DFT results

1. rhombohedral graphite (carbon) (space group R-3m): GFN1-xTB (tight binding) mean atomic volume 8 A^3/atom; vs measured: volume 8.74 Å³/atom (diffraction)
2. CdZn5Se6 (space group P3m1): PET-OMat-S+D3(BJ) (machine-learned potential) mean atomic volume 24 A^3/atom
3. In4AsP3 (space group Pm-3m), uniaxial strain ε = +2% along [110]: GFN1-xTB (tight binding) mean atomic volume 20 A^3/atom
4. Pt2Mo-type MoNi2, -3% (001) biaxial strain: DFT-PBEsol mean atomic volume 11 A^3/atom